Computed values

According to PET-OMAD-S+D3(BJ) (machine-learned potential), Cs2SnI6 in Fm-3m has a volume of 39.1 A^3/atom. Experimentally, it has a volume of 43.67 Å³/atom (293 K, diffraction).

According to MACE-MPA-0 (machine-learned potential), ZrCd2SiO6 in Fm-3m has a volume of 11.6 A^3/atom.

At the PBE level, Mn2Cd2PAs in P4mm shows a volume of 17.8 A^3/atom.

According to PBEsol, Nb2MgO6 in P42/mnm has a volume of 11.3 A^3/atom. Measurements on Nb2MgO6 (Pbcn) find a volume of 11.31 Å³/atom (diffraction).

At the LDA level, Se in Pbam shows a volume of 22.4 A^3/atom. Experimentally, Se (P21/c) has a volume of 30.13 Å³/atom (diffraction).

At the r2SCAN level, ThSbTe in P4/nmm shows a volume of 30.3 A^3/atom.

According to PET-OMat-S (machine-learned potential), NbZrCN in P4/mmm has a volume of 11.8 A^3/atom.

At the PBEsol level, MgCd2ZnS4 in Pm (+1.2% biaxial strain in the (001) plane) shows a volume of 23.0 A^3/atom.

At the PBE level, PtRhO4 in Pmmm (+2.4% (001) biaxial strain) shows a volume of 11.4 A^3/atom.

According to MACE-MPA-0 (machine-learned potential), BaSrRu2O6 in Amm2 has a volume of 13.2 A^3/atom.

According to PBEsol, WCa3O6 in R-3 has a volume of 13.7 A^3/atom. When WCa3O6 (P21/c) is measured, the volume is 12.91 Å³/atom (diffraction).

At the PBEsol level, NaCl-type HgTe shows a volume of 27.1 A^3/atom. Measurements on HgTe (F-43m) find a volume of 33.70 Å³/atom (diffraction).